Hf2Mo3N5 (R-3m) / RPBE (remark: doubtful: it includes the strain energy of another functional's geometry) / formation energy per atom: -0.7 eV atom⁻¹
MgCuPCl (Pmm2) / r²SCAN / density of electronic states g(E) within roughly 0.2 eV on either side of the Fermi level: 0.239 states/eV per atom / Fermi-surface average of vF: 4.883 10⁵ m/s
NaAsF6 (Fm-3m) / PET-OMAD-S (machine-learned potential) / G_Hill: 8.59 GPa / modulus of elasticity (Hill average): 22.64 GPa / c11: 50.26 GPa / c12: 5.76 GPa / c44: 3.97 GPa / Poisson's ratio νH in the Hill approximation: 0.317
Al5PAs4 (I-4), -1.5% biaxial strain in the (001) plane / GFN1-xTB (tight binding) / cell volume per atom: 21 Å3/atom
rhombohedral Al4C3 (R-3m), ε_biax = +3.6% in the (11-20) plane, all other strains zero / GGA-PBE (remark: doubtful) / effective mass of electrons: 0.32 mₑ
orthorhombic FeB4 / LDA / theoretical electronic band gap: 0.0 eV [lab value: band gap = 0 eV (a metal, no gap)]
NaNbO3 (Amm2) / GW (G0W0@PBE) / theoretical Eg (direct): 4.369 eV [lab value: NaNbO3 (Pbcm): smallest direct gap = 4.45 eV (295 K, spectroscopic ellipsometry)]
In2SbI, atomically thin sheet / HSE06 (remark: doubtful) / ionization energy: 4.2 eV